DFT (r2SCAN) run on Th2Se5 (Pbcn) finished: a-axis length = 8.025 Å, lattice parameter b = 10.729 Å, lattice parameter c = 8.034 Å; vs expt.: a = 7.922, b = 10.716, c = 7.938 Å (diffraction, on the paper's own axes)
PBE0 run on orthorhombic chromium monoboride finished: a-axis length = 2.896 Å, lattice parameter b = 7.855 Å, lattice parameter c = 2.932 Å; vs expt.: a = 2.967, b = 7.853, c = 2.927 Å (polycrystal, X-ray diffraction, on the paper's own axes)